compound  symmetry  method  remark  result  experiment
chalcopyrite CuAlS2  I-42d  r2SCAN  without LO-TO splitting  highest-frequency Γ mode without LO–TO splitting 442 1/cm  highest zone-centre phonon = 446 cm⁻¹ (single crystal, 300 K, Raman scattering)
HgZnTe2  R3m  r²SCAN0  -  mean atomic volume 31.5 Å3/atom  -